DFT-LDA run on LaNi₂ (P6/mmm), at the lattice parameters of LaAg₂ finished: average DOS within approximately ±0.2 eV of the Fermi level = 1.470 states/eV per atom, ⟨vF⟩ = 1.621 10⁵ m/s, highest spin moment of any atom = 0.000 μB
DFT (PBEsol) run on KNbO₃ (P4mm), [100] axis strained uniaxially by +0.8% (remark: without LO-TO splitting) finished: maximum zone-center phonon frequency (no LO-TO splitting) = 576 cm⁻¹ [experiment: unstrained KNbO3 (orthorhombic perovskite, Amm2): highest zone-centre phonon 600 cm⁻¹ (ceramic, 300 K, Raman)]
r2SCAN meta-GGA run on LiNbO3-type LiTaO₃ finished: computed min. direct gap = 4.268 eV [experiment: smallest direct gap 4.9 eV (298 K)]
MACE-MPA-0 (machine-learned potential) run on CaZnO₂ (P3m1) finished: volume = 15.2 Å³ per atom
DFT (PBEsol) run on double perovskite La₂CrFeO₆ (R-3) finished: net spin moment = 0.20 μB per atom
DFT (PBE) run on SrHfO₃ (Imma) finished: total energy with respect to the I4/mcm structure = -4.07 meV atom⁻¹
PBE+U run on Cs3TbV2O8 (P21/m) finished: lattice constant a = 8.498 Å, unit-cell parameter b = 6.186 Å, unit cell dimension c = 10.69 Å, β (conventional cell) = 90.10 degrees
DFT (PBEsol) run on La₂O₂Se (P-3m1), (0001)-plane biaxial strain: -2% finished: computed min. direct gap = 2.274 eV
PBE+D3(BJ) run on Sn2S3Se (Pmc21), +2.4% uniaxial strain along [010], other dimensions held (remark: doubtful) finished: hole conductivity effective mass (directional harmonic mean) = 0.717 m₀
DFT (PBEsol) run on GeSiN₂O (Cc) (remark: doubtful) finished: hole conductivity effective mass (directional harmonic mean) = 5.083 m₀
GW (G0W0@PBE) run on TiO₂ (P4₂/nmc) finished: computed VBM–CBM gap = 3.81 eV [experiment: TiO2 (anatase, I41/amd): band gap 3.2 eV (bulk value)]
DFT (PBE) run on Al₂CS (P3m1) (remark: doubtful) finished: hole conductivity effective mass (directional harmonic mean) = 0.522 m₀
DFT (PBEsol) run on TaSiC2 (P3m1) finished: volume = 12.2 Å³ per atom
HSEsol run on HfTiSn2S8 (C2/m) finished: computed VBM–CBM gap = 0.87 eV
DFT (PBE) run on Pt₅Ni₃Ge₂Si₆ (Pm), [100] axis strained uniaxially by -2.4% finished: volume = 14.5 Å³ per atom
r2SCAN+rVV10 run on FeCoSn₂ (P6/mmm) finished: net spin moment = 0.83 μB per atom
r2SCAN+SOC run on PbSrTa2O6 (P4/mmm), +1.5% biaxial strain in the (110) plane finished: average DOS within approximately ±0.2 eV of the Fermi level = 0.412 states/eV per atom
rev-vdW-DF2 run on CrCoCl₃Br₃ (R3) finished: density ρ = 4.133 g/cc, mean nearest-neighbour distance = 2.327 Å, lattice constant a = 6.037 Å, unit cell dimension c = 17.45 Å, mean distance between the cobalt site and the 6 closest atoms = 2.332 Å
PBE+U run on Eu₂Pt₂NiC₆ (Cmmm) finished: formation energy = 0.61 eV/atom
DFT-LDA run on Co3NiGeSi3 (Pm) finished: computed VBM–CBM gap = 0.00 eV
DFT (PBEsol) run on rock salt NaH finished: static k value = 9.6
DFT (PBEsol) run on ZnGePAs (P3m1) finished: elastic tensor component C33 = 145.6 GPa, elastic tensor component C44 = 26.45 GPa
DFT (PBE) run on RuIr (P-6m2), (0001)-plane biaxial strain: -3.6% (remark: doubtful) finished: E_strain = 86.91 meV atom⁻¹
DFT (PBEsol) run on PdCo₃Ge₂Si₂ (Pm) finished: density ρ = 7.848 g/cc, mean nearest-neighbour distance = 2.303 Å, lattice constant a = 5.310 Å, unit-cell parameter b = 3.189 Å, unit cell dimension c = 6.056 Å, β (conventional cell) = 90.83 degrees